## cubic FeTi<sub>3</sub>Mg<sub>2</sub>C (space group Fd-3m)
PBE results
E<sub>form</sub>: -0.04 eV/atom

## MoSi3C4 (space group P3m1)
PET-OMat-S (machine-learned potential) results
E<sub>form</sub>: 0.02 eV/atom

## tetragonal VTaSe<sub>5</sub> (space group I4mm)
AM05 results
remark: doubtful: it includes the strain energy of another functional's geometry
E<sub>form</sub>: -0.18 eV/atom

## Pb2ZrTiO6 (space group Amm2)
RPBE results
remark: doubtful: it includes the strain energy of another functional's geometry
E<sub>form</sub>: -2.19 eV/atom

## monoclinic AlSc<sub>5</sub>N<sub>6</sub> (space group C2/m)
PET-OMAD-S+D3(BJ) (machine-learned potential) results
E<sub>form</sub>: -2.06 eV/atom

## monoclinic ReWS<sub>2</sub>Se<sub>2</sub> (space group Pm)
PBE results
remark: doubtful: it includes the strain energy of another functional's geometry
E<sub>form</sub>: -0.46 eV/atom

## ZnSiO<sub>3</sub> ilmenite
PBEsol results
E<sub>form</sub>: -2.22 eV/atom
measured: ZnSiO3 (phase not stated): formation enthalpy = -1260 kJ/mol (298 K)

## orthorhombic Sc<sub>2</sub>LuN<sub>3</sub> (space group Immm)
WC results
E<sub>form</sub>: -2.28 eV/atom

## tetragonal Ni<sub>2</sub>LaGe<sub>2</sub> (space group I4/mmm)
PBE results
E<sub>form</sub>: -0.69 eV/atom

## trigonal TaZr<sub>2</sub>N<sub>3</sub> (space group P-3m1)
MS2 results
remark: doubtful: it includes the strain energy of another functional's geometry
E<sub>form</sub>: -1.56 eV/atom

## tetragonal Ni<sub>2</sub>ThGe<sub>2</sub> (space group I4/mmm)
AM05 results
E<sub>form</sub>: -0.77 eV/atom

## trigonal In<sub>2</sub>GaSb<sub>2</sub>As (space group P3m1)
optB86b-vdW results
E<sub>form</sub>: -0.06 eV/atom

## B2 ZnLa
PET-OMAD-S (machine-learned potential) results
E<sub>form</sub>: -0.35 eV/atom
measured: formation enthalpy = -59.99 kJ/mol (powder, 298 K, solution calorimetry in liquid tin)

## rhombohedral ordered GaP<sub>0.6</sub>As<sub>0.4</sub> (space group R3m)
PET-MAD-S 1.6 (machine-learned potential) results
E<sub>form</sub>: -0.48 eV/atom

## orthorhombic TiSnO<sub>2</sub>Se (space group Pmm2)
PBE results
E<sub>form</sub>: -1.63 eV/atom

## monoclinic Ga<sub>5</sub>InAsSb<sub>5</sub> (space group Cm)
PET-OMAD-S (machine-learned potential) results
E<sub>form</sub>: -0.13 eV/atom

## trigonal Sc<sub>2</sub>GeSb<sub>2</sub>Te<sub>7</sub> (space group P-3m1)
r2SCAN results
remark: doubtful: it includes the strain energy of another functional's geometry
E<sub>form</sub>: -0.62 eV/atom

## LaMn4In8 (space group I4/mmm)
PBE results
remark: doubtful: it includes the strain energy of another functional's geometry
E<sub>form</sub>: 0.01 eV/atom

## trigonal CuNa<sub>2</sub>Cl<sub>3</sub> (space group P-3m1)
PET-OMAD-S (machine-learned potential) results
E<sub>form</sub>: -1.28 eV/atom

## tetragonal SnTiBa<sub>2</sub>O<sub>6</sub> (space group P4/mmm)
revPBE results
remark: doubtful: it includes the strain energy of another functional's geometry
E<sub>form</sub>: -2.42 eV/atom

## rutile MoO<sub>2</sub>
PW91 results
remark: doubtful: it includes the strain energy of another functional's geometry
E<sub>form</sub>: -1.81 eV/atom
measured: formation enthalpy = -130 kcal/mol (tetragonal, TiO2 type, 298 K)

## cubic NiAuMnGe (space group F-43m)
MACE-MPA-0 (machine-learned potential) results
E<sub>form</sub>: 0.04 eV/atom

## monoclinic NiTlNaO<sub>2</sub> (space group P2<sub>1</sub>/c)
PBE+U results
E<sub>form</sub>: -1.06 eV/atom

## tetragonal Al<sub>2</sub>In (space group I4/mmm)
PBE results
remark: doubtful: it includes the strain energy of another functional's geometry
E<sub>form</sub>: 0.13 eV/atom

## inverse spinel SnCo<sub>2</sub>O<sub>4</sub> (space group Imma)
PBE results
remark: not the ground state
E<sub>form</sub>: -1.02 eV/atom

## rhombohedral Sn<sub>2</sub>TiSe<sub>6</sub> (space group R-3)
PET-MAD-S 1.6 (machine-learned potential) results
remark: doubtful: it includes the strain energy of another functional's geometry
E<sub>form</sub>: -0.66 eV/atom

## Ru5GeSi4 (space group R-3m)
PBEsol results
E<sub>form</sub>: -0.62 eV/atom

## monoclinic Mo<sub>3</sub>NbN<sub>4</sub> (space group P2/m)
PET-MAD-S 1.6 (machine-learned potential) results
E<sub>form</sub>: -0.69 eV/atom

## monoclinic AlScO<sub>3</sub> (space group C2/c)
MACE-MPA-0 (machine-learned potential) results
E<sub>form</sub>: -3.32 eV/atom

## orthorhombic ZrGeTe<sub>4</sub> (space group Cmc2<sub>1</sub>)
PBE+D3(BJ) results
E<sub>form</sub>: -0.53 eV/atom

## tetragonal Pd<sub>2</sub>YB<sub>2</sub>C (space group I4/mmm)
LAK results
remark: doubtful: it includes the strain energy of another functional's geometry
E<sub>form</sub>: -0.42 eV/atom

## monoclinic AgPSe<sub>2</sub> (space group C2/m)
rSCAN results
remark: doubtful: it includes the strain energy of another functional's geometry
E<sub>form</sub>: -0.05 eV/atom